* rhombohedral TaSe2 (R-3m, No. 166), (0001) biaxial strain, ε = +2%: rVV10 average DOS within approximately ±0.2 eV of the Fermi level 0.642 states/eV per atom, mean magnitude of the group velocity on the Fermi surface 4.267 10⁵ m/s, strain energy per atom 7.666 meV atom⁻¹, mean in-plane stress σ∥ (positive = tensile) 2.517 GPa
* trigonal Th2NAsO (P3m1, No. 156), (0001) biaxial strain, ε = +1.5%: PET-MAD-S 1.6 (machine-learned potential) strain energy per atom 5.476 meV atom⁻¹, mean in-plane stress σ∥ (positive = tensile) 2.880 GPa
* BiAlTe3 (P21/m): SOGGA (remark: without LO-TO splitting) highest phonon wavenumber at q = 0 (without LO–TO splitting) 382 cm-1
* cubic Mg2NiPd (Fm-3m, No. 225): PET-OMat-S (machine-learned potential) (remark: without LO-TO splitting) highest phonon wavenumber at q = 0 (without LO–TO splitting) 297 cm-1
* KSc2BiO6 (R3), at 8 GPa: r2SCAN meta-GGA softest optical mode frequency at q = 0 (negative if unstable) 139.4 cm-1, direction-averaged optical dielectric constant 4.590, mean long-wavelength refractive index 2.142
* cubic ErPtBi (F-43m, No. 216), lattice fixed to that of ErPtSb: r2SCAN meta-GGA calculated bandgap 0.0 eV
* orthorhombic Cr2PdNi3P3 (Amm2, No. 38): HSEsol average volume per atom 12 Å³/atom
* rhombohedral Pt4Si3Ge (R3m, No. 160): DFT-LDA (remark: doubtful) average DOS within approximately ±0.2 eV of the Fermi level 0.193 states/eV per atom
* BeHg2Zn2Se5 (I-4m2), -1.2% uniaxial strain along [100]: DFT (PBEsol) (remark: without LO-TO splitting) highest phonon wavenumber at q = 0 (without LO–TO splitting) 474 cm-1
* tetragonal Ca2SnO4 (I4/mmm, No. 139): M06-SX average volume per atom 14 Å³/atom; vs experiment: Ca2SnO4 (Pbam): volume 13.02 Å³/atom (diffraction)
* rhombohedral Nb2Mn3Ge (R-3m, No. 166): BLYP average DOS within approximately ±0.2 eV of the Fermi level 1.025 states/eV per atom, spin polarisation in the vicinity of the Fermi level 54.01 %, highest spin magnetic moment among all atomic sites 1.288 μ_B
* stannite Cu2CdSnTe4: LAK (remark: doubtful: it includes the strain energy of another functional's geometry) formation energy -0.3 eV atom⁻¹
* rock-salt CaO (Fm-3m, No. 225), (111) biaxial strain, ε = +1.6%: N12 ε(0) 18; vs experiment: unstrained CaO (NaCl type, Fm-3m): static permittivity 12
* rhombohedral InGa4P4Sb (R3m, No. 160), [11-20]–[1-100] shear strain: +2.25%: r2SCAN meta-GGA softest optical mode frequency at q = 0 (negative if unstable) 39.39 cm-1
* cubic Mg4Au4Al3Ga (P-43m, No. 215): DFT (PBEsol) (remark: without LO-TO splitting) highest phonon wavenumber at q = 0 (without LO–TO splitting) 285 cm-1
* tetragonal MgPt2Ga (I4/mmm, No. 139): DFT (PBEsol) electrical resistivity at 300 K 5 uOhm cm
* monoclinic Ag2HgSnSeS3 (Cm, No. 8): PET-OMAD-S+D3(BJ) (machine-learned potential) transverse sound velocity vt of the polycrystalline aggregate 1.409 km/s, ΘD (elastic) 164.7 K
* Ga4AlN2As3 (R3m): r2SCAN meta-GGA softest optical mode frequency at q = 0 (negative if unstable) 48.62 cm-1
* hexagonal Li2Cu2SeTe (P-6m2, No. 187): PET-MAD-S 1.6 (machine-learned potential) softest optical mode frequency at q = 0 (negative if unstable) -64.99 cm-1
* rhombohedral SnBi2Se2Te2 (R3m, No. 160), (0001) biaxial strain, ε = -0.8%: vdW-DF-cx average volume per atom 31 Å³/atom
* rhombohedral Ti2GaB6 (R-3m, No. 166): DFT (PBEsol) (remark: without LO-TO splitting) highest phonon wavenumber at q = 0 (without LO–TO splitting) 940 cm-1
* beta-B2O3 (Cmc21): r2SCAN+D3(BJ) ε(0) 6; vs experiment: B2O3 (amorphous): static permittivity 3.2 (trace sodium oxide impurity)
* trigonal HgZn7Se8 (P3m1, No. 156): r2SCAN meta-GGA density 5.697 g/cm³, avg. NN distance rNN 2.462 Å, cell length a 4.041 Å, c-axis lattice parameter 26.59 Å, mean bond length between the Se site and its 4 nearest neighbours 2.483 Å
* orthorhombic TaNbSi (Fmmm, No. 69): optB88-vdW calculated bandgap 0.0 eV